Computed values

According to r2SCAN, the neutral platinum vacancy (site 3 of 4) in Zr2FePt9 (space group P4/mmm) (supercell of 24 atoms) (remark: not the ground state) has a density of states within about 0.4 eV of the Fermi energy of 0.485 states/eV per atom, a degree of spin polarisation around E_F of -24.22 %, a cell spin magnetic moment of 10.27 Bohr magnetons and a largest local magnetic moment (spin contribution) of 3.689 Bohr magnetons. According to r2SCAN, Cd2Zn3S3Se2 (space group Imm2) has an enthalpy of formation of -0.86 eV atom⁻¹. At the r2SCAN+D4 level, rubidium on the potassium site in K2AuBr4 (space group P4/mmm) (substituted fraction x = 1/8) shows a substitution energy of -0.03 eV. According to PBEsol+D3(BJ), the (110) surface of Sr2Si (space group Pnma) (6.4 Å film) (remark: doubtful: it includes the strain energy of another functional's geometry) has an E_surf of 1.02 J m-2. According to r2SCAN+rVV10, Sn substituting for As (site 2 of 2) in Cs2As3 (space group Fmmm) (1 in 18) (remark: doubtful: it includes the strain energy of another functional's geometry) has a substitution energy of 0.70 eV. At the PBEsol level, the neutral oxygen vacancy (site 2 of 3) in Li2MnTeO6 (space group C2) (supercell of 30 atoms) shows a cell spin magnetic moment of 9 Bohr magnetons and a largest local magnetic moment (spin contribution) of 2.446 Bohr magnetons. According to r2SCAN, La substituting for Ba (next to 4 Ag and 3 Cu) in Ba2AgCu (space group Pmc21) (1 in 16) has a unit-cell parameter a of 4.766 Å, a b of 6.546 Å, a c lattice constant of 8.633 Å, an average distance from the impurity site to the 7 nearest atoms of 3.320 Å and a lattice volume change on a per-atom basis of -1.472 %. At the rVV10 level, the neutral tungsten vacancy (site 2 of 3) in W3MoSSe7 (space group Pm) (vs. pure elements, 24 atoms/cell) shows a formation energy of 4.12 eV. According to r2SCAN, TaNb4Se2S2(001) (space group C2/m) (film thickness 6.9 Å) has a mean nearest-neighbour distance of 2.562 Å, a film thickness measured between the outermost atomic centers of 4.922 Å and a minimum interatomic distance of 2.492 Å. According to PBEsol, the neutral magnesium self-interstitial in MgCdS2 (space group P3m1) (vs. pure elements, 32 atoms/cell) has a formation energy of 1.26 eV. According to PBEsol, neutral rhodium on the gold site in Nb6RhAu (space group Pm-3) (vs. pure elements, 32 atoms/cell) has a formation energy of -0.50 eV. According to r2SCAN+D3(BJ)+SOC, Pt3Sn (space group P63/mmc) has a cell volume per atom of 16.1 Å³ per atom. In experiments on Pt3Sn (Pm-3m), the volume is 16.00 Å³/atom (diffraction). According to r2SCAN, In4Ga2B2As7N (space group Cm) (pair in the far arrangement) has a unit-cell parameter a of 13.66 Å, a b of 7.791 Å, a c lattice constant of 13.74 Å and a closest separation of the N atom pair of 5.338 Å. At the r2SCAN level, Ir8Cu(100) (space group I4/mmm) (film thickness 16.2 Å) shows a work function φ of 4.86 eV. According to HSE06, TiMo3N4 (space group P3m1) has a density of states within about 0.4 eV of the Fermi energy of 0.315 states/eV per atom. According to PBEsol, a neutral Pb-on-Ba antisite in Ba2PbRuO6 (space group I4/m) (30-atom cell) has a density of states within about 0.4 eV of the Fermi energy of 0.373 states/eV per atom, a degree of spin polarisation around E_F of 39.00 %, a cell spin magnetic moment of 6.535 Bohr magnetons and a largest local magnetic moment (spin contribution) of 1.380 Bohr magnetons. At the r2SCAN level, the neutral tellurium vacancy (site 2 of 3) in a sheet of Sb6STe8 (supercell of 30 atoms) shows a theoretical max. energy gap near E_F of 0.869 eV and a theoretical gap between the highest occupied and lowest unoccupied levels of 0.869 eV. According to PBEsol+DMFT, antimony on the indium site in D019 Ni3In (substituted fraction x = 1/6) has a largest lasting magnetic moment of any d shell in the paramagnetic regime of 0.163 Bohr magnetons and a largest instantaneous d-shell magnetic moment of 1.002 Bohr magnetons. According to r2SCAN+SOC, cadmium on the calcium site in CaPtPdIn (space group F-43m) (substituted fraction x = 1/8) has a substitution energy of 0.79 eV. At the PBEsol level, GaB3N3P (space group P3m1) shows a transverse sound velocity v_t of the polycrystalline aggregate of 6.242 km/s and a Debye characteristic temperature from elastic data of 1001 K. At the EAM (force field) level, AgCu5(110) (space group Amm2) (film thickness 6.7 Å) shows an E_surf of 1.27 J m-2. At the MACE-MPA-0 (machine-learned potential) level, the (010) surface of LaSb2 (space group P21/c) (10.9 Å film) shows an E_surf of 0.52 J m-2. According to PBEsol, FeCo7Pd4 (space group P3m1) has a unit-cell parameter a of 2.598 Å and a c lattice constant of 24.80 Å. At the r2SCAN level, lithium on the arsenic site in Cu3AsS4 (space group I-42m) (substituted fraction x = 1/4) shows a substitution energy of -0.66 eV. According to PET-OMAD-S (machine-learned potential), Sc2As (space group P4/nmm) has a cell volume per atom of 19.2 Å³ per atom. At the MACE-MPA-0 (machine-learned potential) level, SrEuAg2Cu2Ge4 (space group C222) shows a cell volume per atom of 20.3 Å³ per atom. According to DD-RSH-CAM, lead on the zinc site in ilmenite-type zinc metasilicate (space group R-3) (substituted fraction x = 1/14) has a theoretical max. energy gap near E_F of 5.352 eV and a theoretical gap between the highest occupied and lowest unoccupied levels of 5.352 eV. According to PBEsol, Cs5AuAsP (space group R3m) has a m_e* of 0.42 m_e. According to PBEsol, CsRbHOCl(010) (space group Cm) (film thickness 10.8 Å) has an ionization potential (IP) of 3.94 eV. According to HSE06, a sheet of InSbSSe2 has a theoretical max. energy gap near E_F of 1.312 eV and a theoretical gap between the highest occupied and lowest unoccupied levels of 1.312 eV. At the r2SCAN level, the (100) surface of Mg2Ga2Al3 (space group C2/m) (9.5 Å film) shows a work function φ of 4.08 eV. According to PBEsol, MoRu2Si(110) (space group P4/mmm) (film thickness 6.0 Å) has a density of states within about 0.2 eV of the Fermi energy of 0.852 states/eV per atom.